Calculated properties

ordered In0.75Al0.25Sb [Pm] (+2% uniaxial strain along [100]) was studied in SevenNet-l3i5 (machine-learned potential), where its volume equals 35.1 Å³/atom. ordered In0.2Ga0.4Al0.4Sb [R3m] (+2% biaxial strain in the (0001) plane) was studied in PET-MAD-S 1.6 (machine-learned potential), where its volume equals 31.2 Å³/atom. Sn3VO8 [P2] was studied in PET-OMat-S (machine-learned potential), where its volume equals 11.8 Å³/atom. Within PET-OMat-S (machine-learned potential), Pt3NiGeSi3 [Pm] (-3.6% biaxial strain in the (010) plane) is found to have a volume of 14.5 Å³/atom. Mg4Zn4S5Se3 [R3m] (-2% biaxial strain in the (0001) plane) was studied in SevenNet-0 (machine-learned potential), where its volume equals 22.4 Å³/atom. Cs2Au2Br5I [Fmm2] was studied in PBE, where its volume equals 38.6 Å³/atom. Sn3GeSe4 [Cm] was studied in rev-vdW-DF2, where its volume equals 26.6 Å³/atom. Within LDA, ordered Sn0.25Ge0.375Si0.375 [P3m1] (at 8 GPa) is found to have a volume of 21.3 Å³/atom. ordered In0.5Ga0.5Se [R3m] (+2% biaxial strain in the (0001) plane) was studied in PBE+D3(BJ), where its volume equals 27.3 Å³/atom. InAu2N [P4/mmm] was studied in LDA, where its volume equals 21.6 Å³/atom. Within PBE, SnMnSrBaO6 [P3m1] is found to have a volume of 15.3 Å³/atom. lithium niobite [P6_3/mmc] was studied in r²SCAN, where its volume equals 9.5 Å³/atom. When it is measured, the volume is 9.66 Å³/atom (diffraction).